First-principles data

Calculations on Al₃NP₂ (C222, No. 21) with r²SCAN yield a frequency of the lowest Γ-point optical mode (negative values denote imaginary frequencies) of 150.7 1/cm, a mean κ_lat (T = 300 K) of 42.47 W m⁻¹ K⁻¹ and a mean κ_lat of the monoisotopic crystal at room temperature of 42.47 W m⁻¹ K⁻¹.

With r2SCAN+D3(BJ)-ATM, we obtain for GaZnTiLi (Pmmm, No. 47) a DOS within ~0.2 eV of E_F of 0.462 states/eV per atom and a mean carrier speed at the Fermi energy of 4.394 10⁵ m/s.

Calculations on AgCuMgSiSe₄ (I4̄, No. 82) with PBEsol+D3(BJ)-ATM yield a theoretical E_gap of 0.76 eV.

With N12, we obtain for SnO₂ (Ima2, No. 46) a cell volume per atom of 27.6 Å3/atom. In experiments on SnO2 (P42/mnm), the volume is 11.91 Å³/atom (diffraction).

Calculations on AlGa₂P₂As (I4̄m2, No. 119) with PBEsol yield a static dielectric constant κ of 12.7.

Calculations on Ga₂BP₃ (Imm2, No. 44) (lattice fixed to that of Al₂BP₃) with PBEsol yield a mean NN distance of 2.114 Å and an average nearest-neighbor distance at the 4-coordinate Ga site of 2.345 Å.

With PBEsol, we obtain for NbInNa₂O₄ (I4̄2m, No. 121) (remark: without LO-TO splitting) a highest Γ-point phonon frequency of 790 1/cm.

Calculations on Au₂BaO₂ (I4₁/amd, No. 141) with r²SCAN (remark: without LO-TO splitting) yield a highest Γ-point phonon frequency of 538 1/cm.

With r²SCAN, we obtain for Mg2Zn4SeTe5 (P3m1) a frequency of the lowest Γ-point optical mode (negative values denote imaginary frequencies) of 24.69 1/cm, a mean κ_lat (T = 300 K) of 5.986 W m⁻¹ K⁻¹, a 300 K lattice thermal conductivity (LTC) transverse to the c axis of 6.458 W m⁻¹ K⁻¹ and a mean κ_lat of the monoisotopic crystal at room temperature of 6.162 W m⁻¹ K⁻¹.

Calculations on Cs₃PO₂S₂ (Imm2, No. 44) with r²SCAN (remark: doubtful) yield a directional harmonic mean hole mass ⟨1/m_h*⟩⁻¹ of 1.685 mₑ.

Calculations on CuZr₂As₄ (P4̄m2, No. 115) ((001) in-plane biaxial strain of +0.75%) with HSE06 yield a theoretical E_gap of 0.00 eV.

Calculations on Pt₂TaS₅Te (Cm, No. 8) with r2SCAN+D3(BJ) yield a cell volume per atom of 20.6 Å3/atom.

With PET-OMAD-S (machine-learned potential), we obtain for Mg3PtGa3Ge2 (P-62m) a cell volume per atom of 17.6 Å3/atom.

With HSE12, we obtain for MoN (P6₃/mmc, No. 194) a DOS within ~0.2 eV of E_F of 0.249 states/eV per atom.

Calculations on In3Al2As4Sb (Imm2) with PET-OMat-S (machine-learned potential) yield a Debye temperature (elastic) of 260.9 K.

Calculations on SnBaTe₂ (R3̄m, No. 166) (lattice fixed to that of SrSnTe₂) with HSE06 yield a theoretical E_gap of 1.71 eV.